Computed values

formula  space group  case  functional  remark  result  measured
CdHg2S3  P3m1  (11-20) surface, 8.5 Å film  AM05  -  E_vac − E_VBM 5.68 eV  -
ordered AlP0.8As0.2(11-20) surface  R3m  7.8 Å thick layer  LDA  -  E_vac − E_VBM 5.77 eV  -
InGaZnO4  R3m  (11-20) surface, 5.0 Å film  GGA-PBEsol  -  E_vac − E_VBM 5.96 eV  -
Br5ClCs2PbSn  Amm2  -  GGA-PBEsol  -  average distance d_avg from Cl to the 2 nearest atoms 2.762 angstrom  -
C15 CaPt2  Fd-3m  Au substituting for Pt, 6.25% Au  PW91  -  electronic DOS in a window of about ±0.4 eV centered on the Fermi energy 0.601 states/eV per atom  -
Ge  -  -  r²SCAN  -  polycrystalline P-wave velocity 5.233 km s⁻¹; transverse sound velocity vt of the polycrystalline aggregate 3.228 km s⁻¹; θD from the mean sound velocity 373.6 K  longitudinal speed of sound = 5400 m/s (low frequency), transverse speed of sound = 3.2 km/s (cubic), Debye temperature = 366 K (cubic, 300 K)
hexagonal GeO2(0001) surface  -  5.7 Å thick layer  GGA-PBEsol  -  theoretical band gap Eg 1.91 eV  bulk GeO2 (hexagonal, quartz type, P3121): band gap = 6.6 eV
CdHgSeTe  P3m1  (11-20) surface, 4.5 Å film  PBEsol+D3(BJ)  -  theoretical minimum direct band gap 2.087 eV  -
ordered CuIn0.5Ga0.5O2  Pmma  neutral In vacancy (V_In), 32-site supercell  GGA-PBEsol  -  total magnetization of the cell 3 μ_B; largest local magnetic moment (spin contribution) 0.247 μ_B  -
ordered PbS0.5Te0.5  R-3m  neutral Li interstitial (Li_i), 28-atom cell, chemical potentials of the pure elements  WC  doubtful: it includes the strain energy of another functional's geometry  formation energy E_f -0.34 eV  -
HfZrS4  Imma  -  GGA-PBE  -  average electron effective mass 0.31 m_e  -
ordered In0.5Ga0.5S0.375Se0.625  Pm  -  PBE+D3(BJ)  -  volume per atom 25.9 A^3/atom  -
BrGeI  P3m1  free-standing 2D crystal, 3 ML  HSE06@PBE  doubtful  EA 3.33 eV  -
W6C5  C2/m  (110) surface, 8.7 Å film  r²SCAN  -  electronic DOS in a window of about ±0.2 eV centered on the Fermi energy 0.326 states/eV per atom  -
ordered Mg0.5Zn0.5O  P3m1  neutral Mg self-interstitial (Mg_i), 32-site supercell  HSE06@PBE  -  theoretical maximum bandgap in the neighbourhood of the Fermi energy 2.103 eV; theoretical ε(lowest unoccupied) − ε(highest occupied) 1.305 eV  Mg0.5Zn0.5O (alloy, P63mc): band gap = 4.5 eV (film)
As2Se3  C2/m  free-standing 2D crystal, 2 ML  PBE+D3(BJ)  -  mean nearest-neighbour distance 2.529 angstrom; thickness between the outermost atoms 12.44 angstrom; mean layer spacing 6.621 angstrom  -
ordered In0.4Ga0.2Al0.4P  R3m  -  GGA-PBE  -  unit-cell edge length a 4.019 angstrom; lattice constant c 49.36 angstrom; crystal density 3.667 g/cm³; mean nearest-neighbour distance 2.417 angstrom; shortest interatomic distance 2.368 angstrom  -
LaNiSi2  Cmcm  (001) surface, 8.2 Å film  MACE-MPA-0 (machine-learned potential)  -  surface energy σ 1.22 J/m²  -
ordered Si0.5Ge0.5O2  P-421m  -  GGA-PBE  -  volume per atom 8.9 A^3/atom  -
AsAuCa  P63/mmc  La substitutional on Ca (La_Ca), 12.5% La substitution  r2SCANh  doubtful  total magnetization of the cell 0.004 μ_B; largest local magnetic moment (spin contribution) 0.000 μ_B  -
SnGe6C  P3m1  Sb substituting for Sn, 1 in 4  PBE+D3  -  electronic DOS in a window of about ±0.4 eV centered on the Fermi energy 0.124 states/eV per atom  -
zinc-blende SnC  F-43m  (110) surface, 10.8 Å film, hydrogen-capped  GGA-PBEsol  -  theoretical band gap Eg 1.75 eV  -
ordered Sc0.5In0.5N  Pm  neutral N self-interstitial (N_i), 24-atom cell, chemical potentials of the pure elements  PET-OMat-S (machine-learned potential)  -  formation energy E_f 3.10 eV  -
gamma-Ge3N4  Fd-3m  neutral Ge vacancy (V_Ge) (4-fold site), 28-site supercell  r²SCAN  -  theoretical maximum bandgap in the neighbourhood of the Fermi energy 1.687 eV; theoretical ε(lowest unoccupied) − ε(highest occupied) 0.493 eV  -